Calculated properties

2H-germanium carbide; GFN1-xTB (tight binding); volume: 12.4 Å³ per atom
Na4HCl3 (Pm-3m); PBEsol; shear modulus (Hill average): 15.54 GPa; Young's modulus (Hill average): 38.58 GPa; highest zone-centre vibration of the computed cell: 438.9 cm⁻¹; Poisson's ratio (Hill average): 0.241; longitudinal speed of sound in a polycrystal: 4.790 km/s; transverse speed of sound in a polycrystal: 2.797 km/s
3C-SiC (F-43m), -2% uniaxial strain along [110]; WC; mean electron mass: 0.29 electron masses [experiment: unstrained SiC (zincblende, F-43m): electron mass 0.31 m_e]
Mo (Im-3m); PBEsol; density of states within about 0.2 eV of the Fermi level: 0.618 states/eV per atom; mean Fermi velocity: 7.984 10⁵ m/s; shear modulus (Hill average): 126.9 GPa; Young's modulus (Hill average): 330.9 GPa; elastic constant C11: 496.3 GPa; elastic constant C12: 173.0 GPa [experiment: shear modulus 125.6 GPa (bcc, polycrystal, 298 K), Young's modulus 343 GPa (single crystal or bulk), C11 460 GPa (single crystal, 293 K, ultrasonic), C12 176 GPa (bcc, single crystal, 298 K)]
Pd2BaP2 (I4/mmm); LDA; volume: 18.0 Å³ per atom
rock salt barium selenide (Fm-3m), at 1.5 GPa; PET-OMAD-S (machine-learned potential); bulk modulus: 43 GPa [experiment: BaSe (rock-salt, Fm-3m) at ambient pressure: bulk modulus 36 GPa]
hexagonal hafnium diboride, at 7.5 GPa; PBEsol; lattice constant a: 3.102 Å; lattice constant c: 3.409 Å; density: 11.70 g/cm³; mean distance to the nearest neighbour: 2.018 Å; shortest distance from Hf to its first shell of neighbours: 2.472 Å; longest distance from Hf to its first shell of neighbours: 2.472 Å [experiment: HfB2 (AlB2 type, P6/mmm) at ambient pressure: density 11.2 g/cm³ (X-ray density); HfB2 (ZrB2 type, hexagonal, P6/mmm) at ambient pressure: a = 3.141, c = 3.47 Å (X-ray diffraction)]
Pt2La (Fd-3m), in the YPt2 lattice; PBE; calculated band gap: 0.00 eV [experiment: unstrained Pt2La (Fd-3m): band gap 0 eV (a metal, no gap)]
rutile WO2 (P42/mnm); PBEsol; lattice constant a: 4.968 Å; lattice constant c: 2.675 Å; density: 10.86 g/cm³; mean distance to the nearest neighbour: 1.969 Å; mean distance from W to its 6 nearest neighbours: 2.018 Å [experiment: WO2 (P21/c): density 10.8 g/cm³]
rock salt sodium fluoride (Fm-3m), [111] axis strained uniaxially by -1%; PBEsol (remark: without LO-TO splitting); top optical phonon: 246 cm⁻¹ [experiment: unstrained NaF (Fm-3m): highest zone-centre phonon 250.5 cm⁻¹]
zinc blende aluminium phosphide (F-43m), at 1 GPa; PBE; mean electron mass: 0.32 electron masses
MgCaS2 (P4/mmm); PBEsol; transverse speed of sound in a polycrystal: 4.146 km/s; elastic Debye temperature: 502.6 K